ordered AlP0.5As0.5 in P3m1 was studied in SevenNet-l3i5 (machine-learned potential), where its volume equals 22.0 Å³/atom. Sc4AlInN6 in C2/m was studied in BLYP, where its volume equals 11.7 Å³/atom. Li3P in P6/mmm was studied in r2SCAN+D3(BJ), where its volume equals 19.4 Å³/atom. Experiment gives Li3P (P63/mmc) a volume of 14.63 Å³/atom (167 K, diffraction). ordered TiW0.5Mo0.5Si2 in Pmm2 was studied in PET-OMAD-S (machine-learned potential), where its volume equals 14.4 Å³/atom. Na2TaBiO6 in P4/mmm was studied in MACE-MPA-0 (machine-learned potential), where its volume equals 13.7 Å³/atom. ordered Na0.5Li0.5NbO3 in R3 was studied in MS2, where its volume equals 11.6 Å³/atom. Within PBE, Al2MgO4 spinel is found to have a volume of 9.7 Å³/atom. In experiments on it, the volume is 9.42 Å³/atom (diffraction). Within PBEsol, RhAl3 in Pm-3m is found to have a volume of 14.2 Å³/atom. Within SevenNet-0 (machine-learned potential), Hg4TiGeSe8 in C2 is found to have a volume of 28.9 Å³/atom. Within PBE, ordered HgTe0.5Se0.5 in P-4m2 is found to have a volume of 33.8 Å³/atom. ordered Zn0.5Cd0.5S0.25Se0.25Te0.5 in Pmm2 was studied in MACE-MPA-0 (machine-learned potential), where its volume equals 28.8 Å³/atom. Within MACE-MPA-0 (machine-learned potential), LiCoF4 in P21/c (remark: not the ground state) is found to have a volume of 11.7 Å³/atom. Experiment gives LiCoF4 (P21/c) a volume of 10.65 Å³/atom (diffraction). Ag2TlInI4 in I422 was studied in PBEsol, where its volume equals 31.6 Å³/atom. Al6SbAs4P in Cm was studied in PBEsol, where its volume equals 23.4 Å³/atom. AgAlTe2 in I-42d was studied in PET-OMAD-S+D3(BJ) (machine-learned potential), where its volume equals 28.9 Å³/atom. Experiment gives AgAlTe2 (I-42d) a volume of 29.31 Å³/atom (diffraction). Si3Sn2Ge in Cm was studied in PW91, where its volume equals 25.9 Å³/atom.